Calculations on orthorhombic SnGeO4 (Cmmm) (+2.4% uniaxial strain along [010]) with PBE+D3 (remark: without LO-TO splitting) yield a maximum zone-center phonon frequency (no LO-TO splitting) of 715 cm^-1.

With PET-OMat-S (machine-learned potential), we obtain for orthorhombic In4B4As3Sb5 (Pmm2) (remark: without LO-TO splitting) a maximum zone-center phonon frequency (no LO-TO splitting) of 499 cm^-1.

Experiment gives NbCo2 (Fd-3m) a formation enthalpy of -0.198 eV/atom (298 K). Calculations on C15 NbCo2 with PBEsol (remark: doubtful) yield an E_form of -0.20 eV/atom.

With PBEsol, we obtain for orthorhombic Fe2AsSb (Amm2) a DOS within ~0.4 eV of EF of 0.960 states/eV per atom, a spin polarisation in the vicinity of the Fermi level of -38.30 % and a maximum site-projected spin moment of 1.163 Bohr magnetons.

Calculations on monoclinic Pt2SSe3 (P2_1/m) (-1.5% uniaxial strain along [001]) with PBE+D3(BJ) yield a first-shell Pt bond distance (max.) of 2.524 Å and a ⟨ε⊥⟩ of 0.623 %.

With PBE, we obtain for monoclinic ScAu2FeO4 (C2/m) (+0.5% biaxial strain in the (001) plane) a net magnetization of 0.00 μ_B/atom.

When unstrained CdTe (phase not stated) is measured, the band gap is 1.5 eV (rounded value). Calculations on cubic CdTe (Fm-3m) (on the lattice of YbTe) with PBE yield a theoretical bandgap energy of 0.00 eV.

With MACE-MPA-0 (machine-learned potential), we obtain for monoclinic WTi3Si4 (Pm) an E_form of -0.60 eV/atom.

Measurements on MgSiP2 (I-42d) find a volume of 20.65 Å³/atom (diffraction). Calculations on rhombohedral MgSiP2 (R-3m) with PET-OMAD-S (machine-learned potential) yield a volume per atom of 16.3 Å³ per atom.

With HSE06, we obtain for SrSnTi2O6 (P4/mmm) a theoretical direct gap Eg,dir of 2.685 eV.

With PBEsol, we obtain for monoclinic CrFeCo2N4 (Cm) (-0.5% biaxial strain in the (001) plane) a volume per atom of 9.3 Å³ per atom.

Calculations on Pb2HfTiO6 (Amm2) with PW91 yield an E_form of -2.54 eV/atom.

When unstrained C (diamond, Fd-3m) is measured, the highest zone-centre phonon is 1332 cm⁻¹ (single crystal, Raman). With r²SCAN+rVV10, we obtain for rhombohedral C (R-3m) (+1% uniaxial strain along [11-20]) (remark: without LO-TO splitting) a maximum zone-center phonon frequency (no LO-TO splitting) of 1596 cm^-1.

With r²SCAN, we obtain for cubic CoTiF6 (Fm-3m) (on the lattice of CoZrF6) a spin polarisation in the vicinity of the Fermi level of -100 % and a maximum site-projected spin moment of 2.698 Bohr magnetons.

With PBE, we obtain for tetragonal BaSm2FeS5 (I4/mcm) an E_form of -1.97 eV/atom.

With r²SCAN, we obtain for rhombohedral Ti7CN6 (R-3m) (-3.6% uniaxial strain along [1-100], other dimensions held) a DOS within ~0.4 eV of EF of 0.361 states/eV per atom, a strain-induced change in total energy of 23.13 meV per atom and a uniaxial stress (+ tensile, − compressive) of -22.28 GPa.